* Hf3TaAs [Pm-3m]: SOGGA volume 22.5 Å³/atom
* ilmenite-type ZnGeO3 [R-3], -2.4% isotropic strain within the (0001) plane: DFT (r2SCAN) volume 9.6 Å³/atom
* Ga4AlN2As3 [R3m], -0.5% isotropic strain within the (0001) plane: r2SCAN+D3(BJ) density of states within about 0.2 eV of the Fermi level 0.094 states/eV per atom
* BAlIn2N3P [Amm2]: r2SCAN+rVV10 electron effective mass 0.16 m_e
* InGeCrF6 [P3], [11-20] axis strained by +1.5%, remaining dimensions unchanged: TASK largest spin moment on one atom 3.061 μB
* HfTiVN3 [Imm2]: PET-OMat-S (machine-learned potential) shear modulus (Hill average) 128.9 GPa, Young's modulus (Hill average) 330.3 GPa, Poisson's ratio (Hill average) 0.281, longitudinal speed of sound in a polycrystal 6.989 km/s, transverse speed of sound in a polycrystal 3.859 km/s, elastic Debye temperature 590.2 K
* TaCuSe2 [P63mc]: hybrid DFT (HSE06) volume 18.7 Å³/atom
* Na4PdPtH4 [Cmmm]: DFT (PBEsol) volume 14.0 Å³/atom
* LuPb [Cmcm]: DFT (r2SCAN) lowest optical phonon at the zone centre (negative if imaginary) 30.85 cm⁻¹
* ordered ScAl0.5In0.5 [Fm-3m]: DFT (PBEsol) density of states within about 0.2 eV of the Fermi level 0.503 states/eV per atom, mean Fermi velocity 2.798 10⁵ m/s
* Ti2CuGe [P4/mmm], -0.5% isotropic strain within the (001) plane: DFT (PBEsol) (remark: without LO-TO splitting) highest zone-center phonon 330 cm-1
* Ni3Pd [Pm-3m], constrained to the Ni3Fe lattice: DFT (r2SCAN) magnetic moment 0.65 μB/atom [measured: unstrained Ni0.75Pd0.25 (alloy, Fm-3m): saturation moment per atom 0.59 μB]
* Sc2SbSe [P4/mmm]: DFT (r2SCAN) formation energy -1.45 eV/atom
* Sc2RuIn [P4/mmm], under an applied pressure of 1 GPa: DFT-LDA density of states within about 0.2 eV of the Fermi level 0.369 states/eV per atom, mean Fermi velocity 5.667 10⁵ m/s
* MnFe2 [Cmcm]: DFT (r2SCAN) (remark: without LO-TO splitting) highest zone-center phonon 319 cm-1
* Sn5S2Te3 [Cm], +1% biaxial strain in the (001) plane: SevenNet-0 (machine-learned potential) (remark: doubtful: it relaxed to a cell whose proportions differ from the given one's by over 8%) volume 30.5 Å³/atom
* Co4Al5Si3 [P-43m]: PET-OMAD-S (machine-learned potential) bulk modulus 141 GPa
* In4Al2As3Sb3 [P3m1]: DFT (PBEsol) elastic constant C44 22.49 GPa, Poisson's ratio (Hill average) 0.292, Vickers hardness (empirical estimate) 3.807 GPa, longitudinal speed of sound in a polycrystal 4.073 km/s, transverse speed of sound in a polycrystal 2.209 km/s, elastic Debye temperature 237.3 K
* δ′-NbN [P63/mmc], uniaxially strained by +1.5% along [1-100]: CHGNet 0.3.0 (machine-learned potential) lowest optical phonon at the zone centre (negative if imaginary) 80.63 cm⁻¹
* InGa3P2Bi2 [Pm]: PET-OMat-S (machine-learned potential) formation energy -0.05 eV/atom
* BaTaBiO6 [P312]: r2SCAN+D3(BJ)-ATM (remark: without LO-TO splitting) highest zone-center phonon 712 cm-1
* KAl2NbO6 [R3]: OFR2 volume 10.5 Å³/atom
* ordered In0.8Al0.2N [I-4m2]: DFT (PBEsol) (remark: without LO-TO splitting) highest zone-center phonon 636 cm-1
* SbScS2Te [Cm]: rVV10 computed band gap 0.59 eV
* AgNiP [P4/nmm]: optB86b-vdW volume 14.3 Å³/atom
* Cs2GeCl2I2 [I4/mmm], constrained to the Cs2SnCl2I2 lattice: DFT (PBEsol) computed band gap 1.63 eV
* Si7C [I-42m], under an applied pressure of 7.5 GPa: MEAM (force field) volume 16.5 Å³/atom
* 1T-TaS2, -1.2% isotropic strain within the (0001) plane: HSE06+D3(BJ) lowest optical phonon at the zone centre (negative if imaginary) 247.8 cm⁻¹
* B4N3P [Pm]: hybrid DFT (HSE06) electron effective mass 0.41 m_e
* InGaO3 [Cmc21]: rVV10 (remark: without LO-TO splitting) highest zone-center phonon 668 cm-1
* Ga3AlBAs5 [Imm2]: TASK computed smallest direct gap 1.174 eV
* Mg3Mn3Se4Te2 [P3m1]: DFT (PBEsol) (remark: not the ground state) volume 27.3 Å³/atom